Computed values

AK13 predicts that As1 Ga1 In4 P4 (space group Imm2) has a mean electron mass of 0.13 m_e.

GW (G0W0 from r2SCAN) gives Ca2 S1 Se2 Sr1 (space group Immm) (under biaxial strain of -1.2% in the (001) plane) a theoretical smallest direct gap of 4.337 eV.

r²SCAN gives Mo3 Pb1 (space group Pm-3n) (using the Mo3Sn cell parameters) a mean distance to the nearest neighbour of 2.625 Å and a mean distance from the Pb site to its 12 nearest neighbours of 2.851 Å.

B3LYP+SOC predicts that Al2 Ge1 Te1 (space group I-42d) (shear strain of +2.25% between the [100] and [001] directions) has a theoretical smallest direct gap of 2.078 eV.

r²SCAN predicts that Pd3 Sc1 Zn2 (space group P4/mmm) (using the Mg2ScPd3 cell parameters) has a mean distance to the nearest neighbour of 2.757 Å and a mean distance from the Zn site to its 14 nearest neighbours of 2.933 Å.

HSE06+D3(BJ) predicts that Hf1 Se2 Te2 Zr1 (space group C2/m) ((100)-plane biaxial strain: -2.4%, cell clamped out of plane) has a density of states within about 0.2 eV of the Fermi level of 0.127 states/eV per atom, an energy relative to the unstrained cell of 11.51 meV/atom and a mean in-plane stress, positive in tension of -2.940 GPa.

Measurements on unstrained ZnWO4 (P2/c) find a static permittivity of 15 (microwave permittivity). PBEsol gives ZnWO4 (space group P2/c) (-2.4% uniaxial strain along [001]) a static permittivity of 18.3.

HSEsol gives Ga2 Nb1 Rh3 (space group P4/mmm) an elastic constant C33 of 384.1 GPa, an elastic constant C44 of 126.4 GPa, a Poisson's ratio (Hill average) of 0.308, a longitudinal speed of sound in a polycrystal of 6.016 km/s, a transverse speed of sound in a polycrystal of 3.169 km/s and an elastic Debye temperature of 440.2 K.

MS2 predicts that half-Heusler HfIrBi has a theoretical band gap of 0.00 eV.

r2SCAN+rVV10 gives Br1 I7 O2 Te2 (space group P1) a bulk modulus of 11 GPa.

r²SCAN gives Pd3 Zn1 (space group Pm-3m) (under biaxial strain of +1.5% in the (001) plane) a theoretical band gap of 0.00 eV.

HLE17 predicts that Al4 Sb5 Sc1 (space group I-4) has a theoretical band gap of 1.61 eV.